Simulation summary

trigonal Ba₂SrNb₃O₉ [P-3m1, No. 164] by SevenNet-l3i5 (machine-learned potential) => Voigt–Reuss–Hill shear modulus 74.53 GPa, Young's modulus (Voigt–Reuss–Hill average) 194.8 GPa, C11 263.6 GPa, C12 112.9 GPa, C13 129.7 GPa, C33 244.2 GPa
β-KBiS₂ by DFT (r2SCAN) => ΔH_f -0.95 eV/atom
ZnSe, -1% biaxial strain in the (111) plane by DFT (PBE) (remark: without LO-TO splitting) => highest Γ-point phonon frequency 201 1/cm [experiment: unstrained ZnSe (zincblende, F-43m): highest zone-centre phonon = 207 cm⁻¹ (Raman scattering)]
tetragonal BeCdSi₂P₄ [I-4, No. 82] by DFT (PBE) => C13 59.86 GPa, C33 133.3 GPa, C44 65.77 GPa, ν_VRH 0.242, longitudinal sound velocity v_l (polycrystalline) 6.828 km s⁻¹, aggregate shear-wave velocity V_S 3.984 km s⁻¹
trigonal RhAl [P3m1, No. 156] by optB86b-vdW => computed band gap 0.00 eV
rhombohedral BiAlO₃ [R3c, No. 161], started as R3c by DFT (PBEsol) => ΔE (vs. Pm-3m phase) -58.62 meV per atom
monoclinic Ga₄PAsSb₂ [Cm, No. 8] by MACE-MPA-0 (machine-learned potential) => ΔH_f -0.25 eV/atom
orthorhombic Eu₂Zn₅In [Cmcm, No. 63] by PBE+U => average volume per atom 22.7 Å³/atom
orthorhombic CoCuAl [Imma, No. 74], at 12 GPa by DFT (PBEsol) => density of states N(E) averaged over approximately E_F ± 0.2 eV 0.603 states/eV per atom, spin polarization P close to the Fermi level -36.86 %, largest atomic spin magnetic moment 0.907 Bohr magnetons
orthorhombic SmCr₂Fe₄Sb₆ [Cmcm, No. 63] by DFT (PBE) => ΔH_f 0.00 eV/atom
orthorhombic CuCoTiO₄ [Imma, No. 74], -1% biaxial strain in the (001) plane by DFT (PBEsol) => average volume per atom 9.8 Å³/atom
monoclinic MnI₂ [C2/m, No. 12], +3.6% uniaxial strain along [010], other dimensions held by mBJ => computed band gap 2.27 eV [experiment: MnI2 (P-3m1): band gap = 4.4 eV (film, 1 layer, scanning tunnelling microscopy and spectroscopy)]